formula; symmetry; system; theory; remark; result; experiment
ScCdInO₄; R3m; -3% biaxial strain in the (11-20) plane, other dimensions held; PET-OMAD-S (machine-learned potential); -; "energy relative to the unstrained structure 25.34 meV per atom; average in-plane stress (tensile positive) -10.52 GPa"; -
TaAl; P4/mmm; -; PBEsol; without LO-TO splitting; highest phonon wavenumber at q = 0 (without LO–TO splitting) 304 1/cm; -
MnAl₂Te₄; Fmm2; -2.4% biaxial strain in the (001) plane, other dimensions held; PBEsol; -; "average nearest-neighbor distance ⟨d_NN⟩ 2.620 Å; shortest Te–X distance (X in the first shell) 2.615 Å; longest Te bond length in the first coordination shell 2.641 Å"; -
Ta₂As₃P; Cm; -; PBE; -; mean atomic volume 18 Å3/atom; -
rocksalt CrN; Fm-3m; -; MACE-MPA-0 (machine-learned potential); "not the ground state; without LO-TO splitting"; highest phonon wavenumber at q = 0 (without LO–TO splitting) 223 1/cm; CrN (Fm-3m): highest zone-centre phonon = 403 cm⁻¹ (film, 300 K, far-infrared ellipsometry)
FeB₂; P6/mmm; +2.4% uniaxial strain along [0001]; WC; -; "D(E) averaged from about 0.2 eV below to about 0.2 eV above E_F 0.797 states/eV per atom; mean carrier speed at the Fermi energy 2.807 10⁵ m/s; spin polarization P close to the Fermi level -57.38 %; highest spin magnetic moment among all atomic sites 0.651 μB"; -
4H-SiC; P6₃mc; +0.75% biaxial strain in the (0001) plane; GFN1-xTB (tight binding); -; mean atomic volume 11 Å3/atom; unstrained SiC (R3m): volume = 10.33 Å³/atom (diffraction)
AlGaN₂; P4/mmm; -; PBE+D3; -; formation energy from the elements -0.7 eV/atom; -
LaYSc₂O₆; I-42m; +1% biaxial strain in the (110) plane; PBEsol; -; calculated direct band gap 3.107 eV; -
Sr₃LaTaAl₃O₁₂; Amm2; -; vdW-DF-C09; -; D(E) averaged from about 0.4 eV below to about 0.4 eV above E_F 0.250 states/eV per atom; -
Si₃CGe₂; Imm2; +3% biaxial strain in the (001) plane; GFN1-xTB (tight binding); -; mean atomic volume 19 Å3/atom; -
RuCoNi; Cm; -; revTPSS; -; total magnetic moment per atom 0.7 Bohr magnetons per atom; -
Ca2HfSnO6; P4/mmm; -; rSCAN; doubtful: it includes the strain energy of another functional's geometry; formation energy from the elements -2.9 eV/atom; -
Sb₂SSeTe; R3m; -; PBE+D3(BJ); doubtful; total (electronic + ionic) dielectric constant 119; -
SnGeSeTe; R3m; +3% uniaxial strain along [0001], other dimensions held; vdW-DF-cx; -; calculated energy band gap 0.4 eV; -
TiMoN₂; P-3m1; +1.5% biaxial strain in the (0001) plane, other dimensions held; LDA; doubtful; D(E) averaged from about 0.2 eV below to about 0.2 eV above E_F 0.293 states/eV per atom; -
ReMoO₆; Cmmm; +0.75% biaxial strain in the (100) plane; PBE; -; "longest Mo bond length in the first coordination shell 1.937 Å; strain along the (100) plane normal -0.236 %"; -
Cu2TlTe2; I4/mmm; +0.5% biaxial strain in the (001) plane; PBE; -; "lattice parameter a 4.052 Å; unit-cell edge length c 15.61 Å; mass density 7.603 g/cm³; average nearest-neighbor distance ⟨d_NN⟩ 2.837 Å; shortest Te–X distance (X in the first shell) 2.642 Å; longest Te bond length in the first coordination shell 2.642 Å"; unstrained Cu2TlTe2 (I4/mmm): c = 15.21 Å (single crystal, single-crystal X-ray diffraction)
InGa₃AlAs₅; C2; C2 order with 50% unlike pairs; PBE+D3; doubtful: it includes the strain energy of another functional's geometry; formation energy from the elements -0.3 eV/atom; -
NbMoSe4; -; sheet, +2.25% biaxial strain in its plane; r²SCAN; -; workfunction 5.7 eV; -
Li₂DyIn; Fm-3m; -; MACE-MPA-0 (machine-learned potential); -; mean atomic volume 20 Å3/atom; -
Pt2Au2CdGe; P-6m2; -; PBEsol; doubtful: it includes the strain energy of another functional's geometry; formation energy from the elements -0.1 eV/atom; -
CdHgSSe; P3m1; -1.6% uniaxial strain along [0001]; MACE-MPA-0 (machine-learned potential); -; frequency of the lowest Γ-point optical mode (negative values denote imaginary frequencies) 28.29 1/cm; -
RuBi₂; Pnnm; -; PBEsol; -; compression modulus 106 GPa; -